DFT-PBEsol run on C49-TiSi2, under uniaxial strain of -1.5% in the [010] direction finished: longest center-to-vertex distance in the Si coordination polyhedron = 3.063 Å, average transverse strain = 0.245 %
DFT-PBE run on tetragonal WMoO6 [P4/mmm] finished: V/N = 14.0 Å^3/atom
DFT-PBE run on TaReMo2P4 [Pmm2] finished: longest center-to-vertex distance in the P coordination polyhedron = 2.521 Å
WC run on AuCoAs2 [P-3m1] finished: V/N = 16.4 Å^3/atom
DFT-PBEsol run on cubic Mo [Im-3m] finished: V/N = 15.4 Å^3/atom [measured: volume = 15.59 Å³/atom (diffraction)]
PBE+D3(BJ) run on trigonal VSn2S3Se3 [P3m1], under biaxial strain of -3% in the (0001) plane, other dimensions fixed finished: mean nearest-neighbor separation = 2.542 Å, smallest first-neighbour distance of sulfur = 2.539 Å, longest center-to-vertex distance in the S coordination polyhedron = 2.543 Å
PBE+D3(BJ) run on L10 AuAg, under uniaxial strain of -3% in the [100] direction finished: V/N = 16.8 Å^3/atom
DFT-PBE run on tetragonal Hg2Ca2AsSb [P4mm] finished: lattice parameter a = 5.760 Å, lattice constant c = 5.847 Å, ρ = 5.805 g cm⁻³, mean nearest-neighbor separation = 2.853 Å
HSE06@PBE run on trigonal Mo2S3Te [P3m1] finished: computed energy band gap = 0.84 eV
rVV10 run on hexagonal WMo3Se8 [P-6m2] finished: electron band mass = 0.61 m₀
r²SCAN+rVV10 run on trigonal SnSeTe [P-3m1] finished: DOS near E_F (about ±0.2 eV) = 0.430 states/eV per atom
DFT-PBEsol run on monoclinic ZnC2Se2 [Pc], under biaxial strain of +2.4% in the (010) plane, other dimensions fixed finished: energy difference ΔE with respect to the unstrained lattice = 6.004 meV per atom, avg. in-plane stress (+ = tension) = 3.159 GPa